Calculated properties

| Crystal | Space group | System | Functional | Remark | Mean atomic volume [Å³/atom] | experiment |
|---|---|---|---|---|---|---|
| chalcopyrite copper gallium disulfide | I-42d | -1.2% isotropic strain within the (110) plane | DFT-r2SCAN | - | 18.3 | unstrained CuGaS2 (I-42d): volume = 18.75 Å³/atom (diffraction) |
| CrRu5 | Cmmm | - | DFT-PBEsol | - | 13.1 | - |
| MgZn5 | P-62m | - | PET-OMat-S (machine-learned potential) | - | 16.0 | - |
| Li4CdN2 | C2/m | - | DFT-PBEsol | doubtful: it relaxed to a cell whose proportions differ from the given one's by over 8% | 10.9 | - |
| magnesium hafnate | P4mm | - | DFT-r2SCAN | - | 13.5 | - |
| HfSn2WSe8 | P3m1 | - | r2SCAN+rVV10 | - | 24.7 | - |
| PdPtGe | P63mc | +1.2% isotropic strain within the (0001) plane | MACE-MPA-0 (machine-learned potential) | - | 16.3 | - |
| InGeTe3 | P21/m | - | PET-OMat-S (machine-learned potential) | - | 32.4 | - |
| NaHg2GaS4 | I-42m | +1.5% isotropic strain within the (001) plane | SOGGA | - | 23.8 | - |
| Ru2RhAl3 | P4/mmm | - | AM05 | - | 13.2 | - |
| Ga2BPAs2 | Imm2 | +1% isotropic strain within the (001) plane | DFT-HSE06 | - | 18.8 | - |
| HgTe | F-43m | -2% biaxial strain in the (110) plane | r2SCAN-L | - | 35.7 | unstrained HgTe (F-43m): volume = 33.85 Å³/atom (diffraction) |
| RbLi2CrO4 | I-42m | ferromagnetic | DFT-r2SCAN | - | 13.2 | - |
| YPd4Cu2Si | R-3m | - | DFT-r2SCAN | - | 15.2 | - |
| TaTiCo3Cu | R3m | - | DFT-HSE06 | doubtful: the cells may be in different spin or electronic states, so their differences needn't come from the stated change | 12.4 | - |
| LuAgMo2O8 | P-3m1 | - | r2SCAN+rVV10 | - | 16.1 | - |
| In5P2As3 | I-4m2 | - | SOGGA11 | - | 27.9 | - |
| BaCuPb2 | Cmcm | - | DFT-r2SCAN | - | 29.6 | - |
| Cr4MgGa | P4/nmm | - | DFT-PBEsol | not the ground state; doubtful | 13.1 | - |
| FeIn4 | Im-3m | - | DFT-r2SCAN | - | 22.5 | - |
| TiCoGe | P-62m | at a pressure of 5 GPa | PET-OMat-S (machine-learned potential) | - | 13.4 | - |
| In4NAsP2 | P3m1 | - | DFT-r2SCAN | - | 23.7 | - |
| C14H10 | P21 | at 1.5 GPa | r2SCAN+D3(BJ) | - | 8.6 | C14H10 (P21) at ambient pressure: volume = 10.09 Å³/atom (diffraction) |
| GaAl4N2P3 | I-4m2 | - | r2SCAN+D4 | - | 15.6 | - |